DFT results

When AgW3 in Fm-3m is calculated with DFT (PBEsol), the crystal density is 17.17 g/cc, the mean nearest-neighbor separation is 2.746 angstrom, the unit cell dimension a is 6.341 angstrom, the avg. distance from W to its 8 NNs is 2.746 angstrom and the avg. distance from Ag to its 8 NNs is 2.746 angstrom.
When In3P2Sb (100) in I-4m2 (8.6-Å-thick slab) is calculated with DFT (PBEsol), the electron affinity (EA) is 4.02 eV.
We ran WC on a free-standing 2D crystal of Ge2SbScSe5 (remark: doubtful) and found that its ionization potential (IP) is 4.80 eV.
When Sb incorporated on the Ge sublattice in ordered Sn0.5Ge0.5 in P63mc (substituted fraction x = 1/18) is calculated with DFT-LDA (remark: doubtful), the density of states within about 0.4 eV of the Fermi energy is 0.140 states/eV per atom.
When Cl3Y in P63/m is calculated with DFT (PBEsol), the mean atomic volume is 23.0 Å3/atom. In the lab, Cl3Y (C2/m) shows a volume of 31.05 Å³/atom (diffraction).
When Al3Cu2 (10-11) in R-3m (7.3-Å-thick slab) is calculated with DFT (r2SCAN) (remark: doubtful), the density of states within about 0.2 eV of the Fermi energy is 0.233 states/eV per atom.
We ran DFT (r2SCAN) on a free-standing 2D crystal of CdCl2 in R-3m (4-layer-thick film) and found that its electron affinity (EA) is 4.14 eV.
When Ge incorporated on the Ga sublattice (site 5 of 6) in As2BiGa3 in P1 (substituted fraction x = 1/12) is calculated with DFT (PBEsol) (remark: doubtful: it includes the strain energy of another functional's geometry), the ΔE_sub is 0.68 eV.
We ran DFT-LDA on a sheet of Sb2Se3 in Pnma (1 layer) and found that its direction-averaged hole mass m_h (harmonic mean) is 0.601 mₑ.
When Sn2Ge2HfSi3O16 in Pmm2 is calculated with DFT (PBE) (remark: doubtful: it includes the strain energy of another functional's geometry), the formation energy referenced to the Imm2 phases of SnGeSi2O8 and SnGeHf2O8 is 32.62 meV atom⁻¹.
We ran DFT (PBE) on B2FeNi (010) in Amm2 (8.7-Å-thick slab) and found that its density of states within about 0.2 eV of the Fermi energy is 0.532 states/eV per atom, its spin polarization around the Fermi energy is -15.57 % and its highest spin moment of any atom is 2.037 μ_B.
When ordered W0.5Mo0.5Se2 in Pmmn is calculated with HSE06@PBE, the calculated E_gap is 1.24 eV. Experiment gives W0.5Mo0.5Se2 (monolayer, P63/mmc) an optical gap of 1.57 eV (monolayer, 300 K, photoluminescence).